Simulation summary

1. Ti2Ag (space group I4/mmm): r2SCAN (remark: metallic, and in good metals electrons carry most of the heat) electronic thermal conductivity κe at 300 K estimated using the Wiedemann-Franz law 33 W/(m K), B/G 2.46, longitudinal acoustic velocity 5.32 km/s, speed of sound (transverse waves) 2.73 km/s, Debye sound velocity vD 3.06 km/s, Debye temperature 354 K, κ_min 0.91 W/(m K)
2. Fe3Ni20B6 (space group Fm-3m): r2SCAN (remark: metallic, and in good metals electrons carry most of the heat) carrier thermal conductivity LσT at 300 K calculated with PBEsol 35 W/(m K), B/G 2.48, longitudinal acoustic velocity 6.67 km/s, speed of sound (transverse waves) 3.42 km/s, Debye sound velocity vD 3.83 km/s, Debye temperature 536 K, κ_min 1.7 W/(m K)
3. C14 Laves phase Mg2Cu3Si: r2SCAN (remark: metallic, and in good metals electrons carry most of the heat) electronic thermal conductivity κe at 300 K estimated using the Wiedemann-Franz law 100 W/(m K), B/G 1.52, longitudinal acoustic velocity 6.24 km/s, speed of sound (transverse waves) 3.70 km/s, Debye sound velocity vD 4.09 km/s, Debye temperature 506 K, κ_min 1.3 W/(m K)
4. ZrGa2Al (space group I-4m2): r2SCAN (remark: metallic, and in good metals electrons carry most of the heat) electronic thermal conductivity κe at 300 K estimated using the Wiedemann-Franz law 57 W/(m K), B/G 1.30, longitudinal acoustic velocity 6.01 km/s, speed of sound (transverse waves) 3.70 km/s, Debye sound velocity vD 4.08 km/s, Debye temperature 470 K, κ_min 1.1 W/(m K)
5. Pd5CuAs (space group P4/mmm): r2SCAN (remark: metallic, and in good metals electrons carry most of the heat) electronic thermal conductivity κe at 300 K estimated using the Wiedemann-Franz law 85 W/(m K), B/G 3.07, longitudinal acoustic velocity 4.76 km/s, speed of sound (transverse waves) 2.27 km/s, Debye sound velocity vD 2.55 km/s, Debye temperature 307 K, κ_min 0.84 W/(m K)
6. Ni3B (space group Pnma): r2SCAN (remark: metallic, and in good metals electrons carry most of the heat) electronic thermal conductivity κe at 300 K estimated using the Wiedemann-Franz law 43 W/(m K), B/G 2.80, longitudinal acoustic velocity 6.61 km/s, speed of sound (transverse waves) 3.25 km/s, Debye sound velocity vD 3.65 km/s, Debye temperature 519 K, κ_min 1.7 W/(m K)
7. LaPd2In (space group P6_3/mmc): r2SCAN (remark: metallic, and in good metals electrons carry most of the heat) electronic thermal conductivity κe at 300 K estimated using the Wiedemann-Franz law 37 W/(m K), B/G 2.86, longitudinal acoustic velocity 3.84 km/s, speed of sound (transverse waves) 1.87 km/s, Debye sound velocity vD 2.11 km/s, Debye temperature 223 K, κ_min 0.54 W/(m K)
8. 1T-IrTe2: r2SCAN+rVV10 (remark: metallic, and in good metals electrons carry most of the heat) charge-carrier thermal conductivity LσT at 300 K calculated with r²SCAN 16 W/(m K), B/G 2.41, longitudinal acoustic velocity 3.12 km/s, speed of sound (transverse waves) 1.61 km/s, Debye sound velocity vD 1.81 km/s, Debye temperature 186 K, κ_min 0.42 W/(m K); vs experiment: IrTe2 (C2/m): Debye temperature = 240 K (polycrystal, calorimetric, low-temperature specific heat)
9. TaNbWMo (space group F-43m): r2SCAN (remark: metallic, and in good metals electrons carry most of the heat) electronic thermal conductivity κe at 300 K estimated using the Wiedemann-Franz law 150 W/(m K), B/G 3.13, longitudinal acoustic velocity 5.00 km/s, speed of sound (transverse waves) 2.37 km/s, Debye sound velocity vD 2.66 km/s, Debye temperature 310 K, κ_min 0.83 W/(m K)
10. Ta3Ni2Si (space group Fd-3m): r2SCAN (remark: metallic, and in good metals electrons carry most of the heat) electronic thermal conductivity κe at 300 K estimated using the Wiedemann-Franz law 2.8 W/(m K), B/G 2.93, longitudinal acoustic velocity 4.91 km/s, speed of sound (transverse waves) 2.38 km/s, Debye sound velocity vD 2.67 km/s, Debye temperature 328 K, κ_min 0.91 W/(m K)
11. Hf2PdSb3 (space group P-4m2): r2SCAN (remark: metallic, and in good metals electrons carry most of the heat) electronic thermal conductivity κe at 300 K estimated using the Wiedemann-Franz law 17 W/(m K), B/G 2.84, longitudinal acoustic velocity 3.95 km/s, speed of sound (transverse waves) 1.94 km/s, Debye sound velocity vD 2.17 km/s, Debye temperature 231 K, κ_min 0.55 W/(m K)
12. ordered CoGa0.5Al0.5 (space group Fm-3m): r2SCAN (remark: metallic, and in good metals electrons carry most of the heat) electronic thermal conductivity κe at 300 K estimated using the Wiedemann-Franz law 150 W/(m K), B/G 1.51, longitudinal acoustic velocity 6.58 km/s, speed of sound (transverse waves) 3.90 km/s, Debye sound velocity vD 4.32 km/s, Debye temperature 569 K, κ_min 1.6 W/(m K)
13. rocksalt InAs (space group Fm-3m): r2SCAN (remark: metallic, and in good metals electrons carry most of the heat) electronic thermal conductivity κe at 300 K estimated using the Wiedemann-Franz law 22 W/(m K), B/G 2.21, longitudinal acoustic velocity 4.11 km/s, speed of sound (transverse waves) 2.18 km/s, Debye sound velocity vD 2.44 km/s, Debye temperature 255 K, κ_min 0.58 W/(m K); vs experiment: InAs (F-43m): longitudinal speed of sound = 4.28 km/s, transverse speed of sound = 2.35 km/s, Debye temperature = 262 K
14. CaAuZn2Ge (space group I4mm): r2SCAN (remark: metallic, and in good metals electrons carry most of the heat) electronic thermal conductivity κe at 300 K estimated using the Wiedemann-Franz law 57 W/(m K), B/G 2.49, longitudinal acoustic velocity 3.99 km/s, speed of sound (transverse waves) 2.04 km/s, Debye sound velocity vD 2.29 km/s, Debye temperature 254 K, κ_min 0.62 W/(m K)
15. ScTiN2 (space group R-3m): r2SCAN (remark: metallic, and in good metals electrons carry most of the heat) electronic thermal conductivity κe at 300 K estimated using the Wiedemann-Franz law 48 W/(m K), B/G 1.32, longitudinal acoustic velocity 10.2 km/s, speed of sound (transverse waves) 6.29 km/s, Debye sound velocity vD 6.94 km/s, Debye temperature 950 K, κ_min 2.7 W/(m K)
16. β-NiAl: r2SCAN (remark: metallic, and in good metals electrons carry most of the heat) electronic thermal conductivity κe at 300 K estimated using the Wiedemann-Franz law 130 W/(m K), B/G 2.09, longitudinal acoustic velocity 6.93 km/s, speed of sound (transverse waves) 3.74 km/s, Debye sound velocity vD 4.18 km/s, Debye temperature 547 K, κ_min 1.6 W/(m K)
17. HoNiAl (space group P-62m): r2SCAN (remark: metallic, and in good metals electrons carry most of the heat) electronic thermal conductivity κe at 300 K estimated using the Wiedemann-Franz law 18 W/(m K), B/G 2.67, longitudinal acoustic velocity 4.43 km/s, speed of sound (transverse waves) 2.21 km/s, Debye sound velocity vD 2.48 km/s, Debye temperature 284 K, κ_min 0.73 W/(m K)
18. MgAu2Ga (space group P6_3/mmc): r2SCAN (remark: metallic, and in good metals electrons carry most of the heat) electronic thermal conductivity κe at 300 K estimated using the Wiedemann-Franz law 85 W/(m K), B/G 2.65, longitudinal acoustic velocity 3.79 km/s, speed of sound (transverse waves) 1.90 km/s, Debye sound velocity vD 2.13 km/s, Debye temperature 242 K, κ_min 0.61 W/(m K)
19. HfNb2C3 (space group Immm): r2SCAN (remark: metallic, and in good metals electrons carry most of the heat) electronic thermal conductivity κe at 300 K estimated using the Wiedemann-Franz law 31 W/(m K), B/G 1.38, longitudinal acoustic velocity 7.74 km/s, speed of sound (transverse waves) 4.70 km/s, Debye sound velocity vD 5.20 km/s, Debye temperature 683 K, κ_min 1.9 W/(m K)
20. LaMgNi2Ge2 (space group P-3m1): r2SCAN (remark: metallic, and in good metals electrons carry most of the heat) electronic thermal conductivity κe at 300 K estimated using the Wiedemann-Franz law 16 W/(m K), B/G 1.86, longitudinal acoustic velocity 5.12 km/s, speed of sound (transverse waves) 2.86 km/s, Debye sound velocity vD 3.19 km/s, Debye temperature 364 K, κ_min 0.89 W/(m K)
21. CaPdIn4 (space group Cmcm): r2SCAN (remark: metallic, and in good metals electrons carry most of the heat) electronic thermal conductivity κe at 300 K estimated using the Wiedemann-Franz law 46 W/(m K), B/G 2.25, longitudinal acoustic velocity 3.70 km/s, speed of sound (transverse waves) 1.96 km/s, Debye sound velocity vD 2.19 km/s, Debye temperature 227 K, κ_min 0.51 W/(m K)
22. Ti4SnON2 (space group P-6m2): r2SCAN (remark: metallic, and in good metals electrons carry most of the heat) carrier thermal conductivity LσT at 300 K calculated with PBEsol 27 W/(m K), B/G 1.84, longitudinal acoustic velocity 7.34 km/s, speed of sound (transverse waves) 4.12 km/s, Debye sound velocity vD 4.59 km/s, Debye temperature 597 K, κ_min 1.7 W/(m K)
23. NiAsS (space group Pmn2_1): r2SCAN (remark: metallic, and in good metals electrons carry most of the heat) electronic thermal conductivity κe at 300 K estimated using the Wiedemann-Franz law 29 W/(m K), B/G 1.84, longitudinal acoustic velocity 5.56 km/s, speed of sound (transverse waves) 3.12 km/s, Debye sound velocity vD 3.47 km/s, Debye temperature 412 K, κ_min 1.0 W/(m K)
24. TiMoB2 (space group Amm2): r2SCAN (remark: metallic, and in good metals electrons carry most of the heat) carrier thermal conductivity LσT at 300 K calculated with PBEsol 56 W/(m K), B/G 1.22, longitudinal acoustic velocity 9.28 km/s, speed of sound (transverse waves) 5.81 km/s, Debye sound velocity vD 6.40 km/s, Debye temperature 877 K, κ_min 2.5 W/(m K)
25. TiGeSi (space group C2/c): r2SCAN (remark: metallic, and in good metals electrons carry most of the heat) electronic thermal conductivity κe at 300 K estimated using the Wiedemann-Franz law 55 W/(m K), B/G 1.28, longitudinal acoustic velocity 7.06 km/s, speed of sound (transverse waves) 4.37 km/s, Debye sound velocity vD 4.82 km/s, Debye temperature 583 K, κ_min 1.5 W/(m K)
26. BaInGe (space group P3m1): r2SCAN (remark: metallic, and in good metals electrons carry most of the heat) electronic thermal conductivity κe at 300 K estimated using the Wiedemann-Franz law 8.4 W/(m K), B/G 1.35, longitudinal acoustic velocity 3.74 km/s, speed of sound (transverse waves) 2.28 km/s, Debye sound velocity vD 2.52 km/s, Debye temperature 237 K, κ_min 0.46 W/(m K)
27. NdZn3 (space group Pnma): r2SCAN (remark: metallic, and in good metals electrons carry most of the heat) electronic thermal conductivity κe at 300 K estimated using the Wiedemann-Franz law 9.7 W/(m K), B/G 2.02, longitudinal acoustic velocity 3.98 km/s, speed of sound (transverse waves) 2.17 km/s, Debye sound velocity vD 2.42 km/s, Debye temperature 269 K, κ_min 0.64 W/(m K)
28. Ta2NbIr (space group Fm-3m): r2SCAN (remark: metallic, and in good metals electrons carry most of the heat) electronic thermal conductivity κe at 300 K estimated using the Wiedemann-Franz law 51 W/(m K), B/G 2.16, longitudinal acoustic velocity 5.00 km/s, speed of sound (transverse waves) 2.67 km/s, Debye sound velocity vD 2.99 km/s, Debye temperature 348 K, κ_min 0.88 W/(m K)
29. LaAu2Si2 (space group I4/mmm): r2SCAN (remark: metallic, and in good metals electrons carry most of the heat) electronic thermal conductivity κe at 300 K estimated using the Wiedemann-Franz law 42 W/(m K), B/G 2.12, longitudinal acoustic velocity 4.36 km/s, speed of sound (transverse waves) 2.35 km/s, Debye sound velocity vD 2.62 km/s, Debye temperature 290 K, κ_min 0.69 W/(m K)
30. ZrMoGe (space group Pnma): r2SCAN (remark: metallic, and in good metals electrons carry most of the heat) electronic thermal conductivity κe at 300 K estimated using the Wiedemann-Franz law 18 W/(m K), B/G 1.85, longitudinal acoustic velocity 6.11 km/s, speed of sound (transverse waves) 3.42 km/s, Debye sound velocity vD 3.81 km/s, Debye temperature 437 K, κ_min 1.1 W/(m K)
31. ScNi4In (space group F-43m): r2SCAN (remark: metallic, and in good metals electrons carry most of the heat) electronic thermal conductivity κe at 300 K estimated using the Wiedemann-Franz law 31 W/(m K), B/G 2.32, longitudinal acoustic velocity 5.61 km/s, speed of sound (transverse waves) 2.93 km/s, Debye sound velocity vD 3.28 km/s, Debye temperature 412 K, κ_min 1.1 W/(m K)
32. AgCu2SiS4 (space group I-42m): r2SCAN (remark: metallic, and in good metals electrons carry most of the heat) electronic thermal conductivity κe at 300 K estimated using the Wiedemann-Franz law 7.9 W/(m K), B/G 3.41, longitudinal acoustic velocity 5.04 km/s, speed of sound (transverse waves) 2.31 km/s, Debye sound velocity vD 2.61 km/s, Debye temperature 293 K, κ_min 0.76 W/(m K)